Calculated properties

Ga$_2$CS in P3m1, trigonal by PBE => V/N 16.9 Å^3/atom
HfZrSiO6 in P3m1 by PBE => V/N 10.1 Å^3/atom
umangite (Cu$_3$Se$_2$), +0.75% biaxial strain parallel to (001) by PET-OMat-S (machine-learned potential) => V/N 17.8 Å^3/atom [experimental value: unstrained Cu3Se2 (P-421m): volume = 17.54 Å³/atom (diffraction)]
GaNbO4 in Cmmm by PET-OMat-S+D3(BJ) (machine-learned potential) => V/N 11.2 Å^3/atom [experimental value: GaNbO4 (C2): volume = 12.59 Å³/atom (diffraction)]
Ge$_5$Si$_3$ in P3m1, trigonal, +1% uniaxial strain parallel to [11-20] by PET-OMAD-S (machine-learned potential) => V/N 21.7 Å^3/atom
CdSiCS in P3m1, trigonal by PBEsol => V/N 18.0 Å^3/atom
Sr$_2$VFeO$_5$ in Fmm2, orthorhombic by PBE+U => V/N 14.2 Å^3/atom
ScTiGa$_2$O$_6$ in R3, rhombohedral by PBEsol => V/N 10.4 Å^3/atom
LiAuPbN$_2$ in P-4m2, tetragonal by PBEsol => V/N 14.8 Å^3/atom
wurtzite lithium fluoride in P6$_3$mc, hexagonal, +1% biaxial strain parallel to (11-20) by WC => V/N 10.5 Å^3/atom [experimental value: unstrained LiF (Fm-3m): volume = 8.17 Å³/atom (diffraction)]
Na6SiTe in Pmmm by PET-MAD-S 1.6 (machine-learned potential) => V/N 37.1 Å^3/atom
GST225 in Cm, monoclinic, -1% biaxial strain parallel to (001) by MACE-MPA-0 (machine-learned potential) => V/N 32.1 Å^3/atom
La$_2$Ag$_3$Pd$_3$Al$_4$ in Amm2, orthorhombic by PBE => V/N 19.6 Å^3/atom
rocksalt rubidium iodide by PBEsol => V/N 46.9 Å^3/atom [experimental value: volume = 49.47 Å³/atom (diffraction)]
TaNbAsP in Imm2, -3.6% biaxial strain in the (010) plane by r2SCAN => V/N 16.0 Å^3/atom
MoFeSn in P63/mmc by PBEsol => V/N 15.3 Å^3/atom
Hf$_4$VC$_5$ in R-3m, rhombohedral by PBEsol => V/N 11.5 Å^3/atom
YScGa$_4$N$_6$ in Cm, monoclinic, -1.2% biaxial strain parallel to (001) by MACE-MPA-0 (machine-learned potential) => V/N 12.8 Å^3/atom
HfSi$_5$N$_8$ in I-4, tetragonal by LDA => V/N 10.3 Å^3/atom
InGaO3 in Cm, +3% biaxial strain in the (100) plane by PBE => V/N 12.7 Å^3/atom [experimental value: unstrained InGaO3 (P63/mmc): volume = 11.42 Å³/atom (diffraction)]
Ta2O5 in Pmm2, +0.8% uniaxial strain along [010] by PET-OMat-S+D3(BJ) (machine-learned potential) => V/N 12.7 Å^3/atom [experimental value: unstrained Ta2O5 (Pmmm): volume = 12.73 Å³/atom (diffraction)]
Ni8Ge3Si in Pmm2, +0.75% uniaxial strain along [010] by PBEsol => V/N 11.3 Å^3/atom
NaGaTe2 in I4/mcm, at 1 GPa by r2SCAN => V/N 28.0 Å^3/atom
SbInSe$_2$Te in R3m, rhombohedral by PBE+D3(BJ) => V/N 27.5 Å^3/atom
Rb$_2$LiFeF$_6$ in P-3m1, trigonal by PBE => V/N 16.4 Å^3/atom [experimental value: Rb2LiFeF6 (R-3m): volume = 14.37 Å³/atom (diffraction)]
Co$_3$NiSi$_4$ in R3, rhombohedral, at 12 GPa by SevenNet-l3i5 (machine-learned potential) => V/N 10.4 Å^3/atom
calcite-type scandium orthoborate, +1% biaxial strain parallel to (11-20) by CHGNet 0.3.0 (machine-learned potential) => V/N 10.4 Å^3/atom [experimental value: unstrained ScBO3 (R-3c): volume = 9.93 Å³/atom (diffraction)]
cubic barium metastannate by PBE => V/N 14.7 Å^3/atom [experimental value: volume = 13.87 Å³/atom (diffraction)]
Sn$_3$SiO$_8$ in Immm, orthorhombic by MACE-MPA-0+D3(BJ) (machine-learned potential) => V/N 11.2 Å^3/atom
RbSn$_2$PCl$_6$ in P4/mmm, tetragonal, -2.4% biaxial strain parallel to (100) by MACE-MPA-0 (machine-learned potential) => V/N 31.5 Å^3/atom
GeNbCSn in Pmm2, orthorhombic by MACE-MPA-0 (machine-learned potential) (remark: doubtful: it relaxed to a cell whose proportions differ from the given one's by over 8%) => V/N 19.9 Å^3/atom
lithium orthoarsenate in I4/mmm, tetragonal by SevenNet-0 (machine-learned potential) => V/N 8.8 Å^3/atom